Computed values

| Formula | Space group | Case | Functional | Remark | Result | experiment |
|---|---|---|---|---|---|---|
| monoclinic In2V2O3S3 | C2, No. 5 | spins alternating (010) planes | DFT (PBE) | - | calculated density 4.647 g/cm3; mean nearest-neighbour distance 2.139 Å | - |
| cubic ZrCoP | F-43m, No. 216 | - | DFT (PBE) | - | calculated density 6.502 g/cm3; mean nearest-neighbour distance 2.467 Å; a-axis lattice constant 5.698 Å; average nearest-neighbor distance at the 4-coordinate P site 2.467 Å | - |
| rock-salt PbTe | Fm-3m, No. 225 | - | DFT (PBE) | - | calculated density 7.845 g/cm3; mean nearest-neighbour distance 3.285 Å; a-axis lattice constant 6.569 Å; average nearest-neighbor distance at the 6-coordinate Te site 3.285 Å | density = 8242 kg/m³ (cubic, 300 K), a = 6.45 Å (single crystal, single-crystal X-ray diffraction) |
| BaCaSn2O6 | Fm-3m | - | DFT (PBE) | - | calculated density 6.073 g/cm3; mean nearest-neighbour distance 2.230 Å; a-axis lattice constant 8.236 Å; average nearest-neighbor distance at the 6-coordinate Sn site 2.059 Å | - |
| rock-salt SnAs | Fm-3m | - | DFT (PBEsol) | - | calculated density 6.913 g/cm3; mean nearest-neighbour distance 2.854 Å; a-axis lattice constant 5.709 Å; average nearest-neighbor distance at the 6-coordinate Sn site 2.854 Å | a = 5.7 Å (rock salt) |
| beta-Sn3N4 | P6_3/m, No. 176 | - | DFT (PBEsol) | - | calculated density 5.898 g/cm3; mean nearest-neighbour distance 2.030 Å; a-axis lattice constant 8.832 Å; c-axis lattice parameter 3.435 Å; average nearest-neighbor distance at the 4-coordinate Sn site 2.040 Å | Sn3N4 (γ, spinel, Fd-3m): density = 7.42 g/cm³ |
| Mn4AsP3 | P-6m2 | - | DFT (PBE) | - | calculated density 5.873 g/cm3; mean nearest-neighbour distance 2.368 Å; a-axis lattice constant 3.402 Å; c-axis lattice parameter 10.94 Å; average nearest-neighbor distance at the 6-coordinate P site 2.363 Å | - |
| Ru2Co3Ag5 | P-6m2 | - | DFT (PBE) | - | calculated density 10.26 g/cm3; mean nearest-neighbour distance 2.638 Å; a-axis lattice constant 2.758 Å; c-axis lattice parameter 22.55 Å; average nearest-neighbor distance at the 12-coordinate Ag site 2.854 Å | - |
| orthorhombic InAg3O2 | Cmme, No. 67 | - | r2SCAN meta-GGA | - | calculated density 7.035 g/cm3; mean nearest-neighbour distance 2.109 Å; a-axis lattice constant 6.183 Å; lattice constant b 8.019 Å; c-axis lattice parameter 8.957 Å; average nearest-neighbor distance at the 2-coordinate Ag site 2.083 Å | - |
| TiSn3S2Se6 | P3m1 | - | PBE+D3(BJ) | - | calculated density 5.486 g/cm3; mean nearest-neighbour distance 2.639 Å; a-axis lattice constant 3.728 Å; c-axis lattice parameter 23.69 Å; average nearest-neighbor distance at the 6-coordinate Ti site 2.547 Å | - |
| BePbSSe | P3m1 | - | DFT (PBEsol) | - | calculated density 5.709 g/cm3; mean nearest-neighbour distance 2.324 Å; a-axis lattice constant 3.755 Å; c-axis lattice parameter 7.794 Å; average nearest-neighbor distance at the 4-coordinate Be site 2.234 Å | - |
| trigonal CoAgAl2 | P3m1, No. 156 | - | DFT (PBEsol) | - | calculated density 6.344 g/cm3; mean nearest-neighbour distance 2.581 Å; a-axis lattice constant 2.806 Å; c-axis lattice parameter 25.43 Å; average nearest-neighbor distance at the 12-coordinate Ag site 2.805 Å | - |
| rock-salt NaF | - | - | DFT (PBE) | - | calculated density 2.692 g/cm3; mean nearest-neighbour distance 2.348 Å; a-axis lattice constant 4.696 Å; average nearest-neighbor distance at the 6-coordinate Na site 2.348 Å | density = 2.79 g/cm³ (cubic, single crystal, 298 K), a = 4.623 Å (fcc, 298 K) |
| trigonal PbSnS2 | P3m1, No. 156 | - | rev-vdW-DF2 | - | calculated density 5.132 g/cm3; mean nearest-neighbour distance 2.788 Å; a-axis lattice constant 4.941 Å; c-axis lattice parameter 5.969 Å; average nearest-neighbor distance at the 4-coordinate Sn site 2.820 Å | PbSnS2 (teallite, Pnma): density = 6.4 g/cm³ |
| MnFePt6 | Fm-3m | - | DFT (PBEsol) | not the ground state | calculated density 18.45 g/cm3; mean nearest-neighbour distance 2.732 Å; a-axis lattice constant 7.727 Å; average nearest-neighbor distance at the 12-coordinate Pt site 2.732 Å | - |
| Cs2RbBiF6 | Fm-3m | - | DFT (PBE) | - | calculated density 4.512 g/cm3; mean nearest-neighbour distance 2.574 Å; a-axis lattice constant 9.975 Å; average nearest-neighbor distance at the 6-coordinate Bi site 2.281 Å | a = 9.72 Å (diffraction) |